First-principles data

* Cd2Ga2S5 (C2): hybrid DFT (HSE06) calculated band gap 2.88 eV
* wurtzite-derived Zn2SbN3 (Cmc21): r²SCAN+rVV10 calculated band gap 0.63 eV [lab value: Zn2SbN3 (alloy, P63mc): band gap 1.55 eV (film, 4.25 K, near-band-edge photoluminescence)]
* monoclinic Ca1 Mn1 Nb1 O6 Y1 (Pc, #7): hybrid DFT (HSE06) calculated band gap 3.35 eV
* Ho4PtAl (F-43m): DFT (r2SCAN) (remark: 4f levels left out) calculated band gap 0.00 eV
* trigonal Ba2 Bi1 Cu1 O18 Sr3 Ti5 (P3, #143): DFT (r2SCAN) calculated band gap 1.01 eV
* trigonal Cl6 Mg1 Zr1 (P-31c, #163): hybrid DFT (HSE06) calculated band gap 4.96 eV
* orthorhombic Ge4 Y3 (Cmcm, #63): r²SCAN+rVV10 calculated band gap 0.00 eV
* In2GaAlO6 (Pna21): DFT (r2SCAN) calculated band gap 2.62 eV